Electronic dielectric constant: calculated and measured

chalcopyrite CuGaTe2
- expt.: 8 (298 K, from refractive index squared)
- calculated, HSE06+D3: 9.42
- calculated, r2SCANh: 9.94
- calculated, r2SCAN+rVV10 shifted to the HSE06 gap: 10.2
- calculated, r2SCAN+rVV10 with independent particles and HSE06's gap: 10.15
- calculated, r²SCAN: 11.68

antifluorite Mg2Sn (Fm-3m)
- expt.: 15.5
- expt.: 16.4 (near-infrared refractive index)
- calculated, r2SCAN, on the r2SCAN+rVV10 structure: 15
- calculated, r2SCAN with independent particles and r2SCAN's gap, on the r2SCAN structure: 15.6
- calculated, r²SCAN: 15.19
- calculated, HSE: 15.7
- calculated, r2SCAN with independent particles and HSE06's gap, on the r2SCAN structure: 15.4
- calculated, r2SCAN+D3: 14.9
- calculated, r2SCAN with independent particles and G0W0's gap, on the r2SCAN structure: 15.1
- calculated, r2SCAN, on the r2SCAN+D4 structure: 15

rock-salt CsF (Fm-3m)
- expt.: 2.16
- expt.: 2.17 (square of refractive index, labelled sodium D line)
- expt.: 2.2
- calculated, LDA: 2.53
- calculated, r²SCAN: 2.275
- calculated, HSE: 2.18
- calculated, GGA-PBE: 2.288
- calculated, GGA-PBEsol: 2.42
- calculated, r2SCAN, on the r2SCAN+rVV10 structure: 2.31
- calculated, r2SCAN, on the r2SCAN+D4 structure: 2.28
- calculated, r2SCAN+D3: 2.29

rock-salt MgSe (Fm-3m)
- expt.: 5.95 (rock-salt)
- calculated, GGA-PBE: 6.574
- calculated, PBEsol+D3(BJ): 6.746
- calculated, PBEsol+D4: 6.668
- calculated, HSE06, on the structure from r2SCAN+rVV10: 5.88
- calculated, GGA-PBEsol: 6.635
- calculated, r2SCAN+D3(BJ): 5.758
- calculated, r²SCAN: 5.76
- calculated, LDA: 6.739

chalcopyrite-type ZnGeP2
- expt.: 10.07 (chalcopyrite)
- calculated, r2SCAN with independent particles and G0W0's gap, on the r2SCAN structure: 9.84
- calculated, HLE16: 9.016
- calculated, PBE0: 9.43
- calculated, r2SCANh: 9.77
- calculated, r²SCAN: 10.56
- calculated, GGA-PBE: 12.3
- calculated, HSE: 9.63
- calculated, LDA: 12.3

rhombohedral Bi2Se3
- expt.: 25.6 (in the basal plane, infrared reflectivity)
- expt.: 29 (in the basal plane, 298 K, from oscillator fit, free-carrier term separated, infrared reflectance)
- calculated, r²SCAN: 15.26
- calculated, r2SCAN+rVV10 and r2SCAN: 15.8
- calculated, r2SCAN and r2SCAN+rVV10: 15.8
- calculated, r2SCAN+rVV10 shifted to the HSE06 gap: 16.5

Sr(NO3)2 (Pa-3)
- expt.: 2.46
- calculated, HSE06+D3: 2.41
- calculated, GGA-PBEsol: 2.61
- calculated, r²SCAN: 2.47
- calculated, GGA-PBE: 2.49
- calculated, HSE: 2.35
- calculated, PBE0: 2.35
- calculated, revPBE: 2.37
- calculated, LDA: 2.74

HgCr2S4 (Fd-3m)
- expt.: 7 (normal cubic spinel, ceramic, 300 K, far-infrared reflectivity fit)
- expt.: 8.5 (far-infrared spectra)
- expt.: 7.4 (far-infrared spectra)
- calculated, r2SCAN and HSE06: 8.37
- calculated, HSE: 8.37
- calculated, r2SCAN shifted to the HSE06 gap: 8.68